DFT-PBEsol run on Pb3ZnSnTe5 (space group R3m) (remark: without LO-TO splitting) finished: highest phonon wavenumber at q = 0 (without LO–TO splitting) = 134 cm^-1
revTPSS run on MgCa4Te2S3 (space group Imm2, No. 44) (remark: doubtful: it includes the strain energy of another functional's geometry) finished: Ca4MgS5–Ca4MgTe5 mixing energy (Immm endmembers as reference) = 74.35 meV/atom
DFT-r2SCAN run on ThAg2Rb2O4 (space group C2/m, No. 12) finished: mean distance between the silver site and the 4 closest atoms = 2.553 Å
DFT-r2SCAN run on rocksalt CaTe finished: volume per atom = 32 Å³/atom; vs experiment: volume = 31.93 Å³/atom (diffraction)
DFT-PBEsol run on CdHg5Se2Te4 (space group C2) finished: E_f = -0.2 eV/atom
DFT-PBEsol run on Na8Se3S (space group Pm-3m) (remark: doubtful) finished: hole effective mass (harmonic mean over directions) = 0.776 m_0
PET-MAD-S 1.6 (machine-learned potential) run on CuPdSr2 (space group R3m, No. 160) (remark: without LO-TO splitting) finished: highest phonon wavenumber at q = 0 (without LO–TO splitting) = 192 cm^-1
DFT-PBEsol run on Sn3Si4 (space group R-3m, No. 166) finished: second-order elastic constant C33 = 133.4 GPa, second-order elastic constant C44 = 35.43 GPa, polycrystalline Poisson's ratio ν (Hill average) = 0.247, Vickers hardness (empirical model) = 5.901 GPa, polycrystalline longitudinal sound velocity = 5.211 km s⁻¹, speed of sound (shear waves, polycrystal) = 3.018 km s⁻¹
rVV10 run on In9Mo2Nb (space group Fmmm, No. 69) finished: density of states within about 0.4 eV of the Fermi energy = 0.433 states/eV per atom, near-E_F spin polarization = 20.35 %, maximum local spin moment = 0.797 μ_B
DFT-PBEsol run on ZnS (space group P3m1, No. 156), -1% biaxial strain in the (11-20) plane finished: theoretical band gap = 2.1 eV; vs experiment: unstrained ZnS (cubic, F-43m): band gap = 3.68 eV (298 K)
HSE06+D3(BJ) run on W2Ta2Se6TeS (space group Cm, No. 8) (remark: doubtful: the cell and its end members may not have kept one structure) finished: TaWSe3Te–TaWSe3S mixing energy (Pm endmembers as reference) = 0.801 meV/atom
rVV10 run on TaZr3Si4Te4 (space group I4mm, No. 107) finished: density of states within about 0.4 eV of the Fermi energy = 0.305 states/eV per atom, Voigt–Reuss–Hill shear modulus = 35.88 GPa, Hill Young's modulus E_H = 87.69 GPa, highest phonon frequency at q = 0 for the cell used in the calculation = 342.3 cm^-1, polycrystalline Poisson's ratio ν (Hill average) = 0.222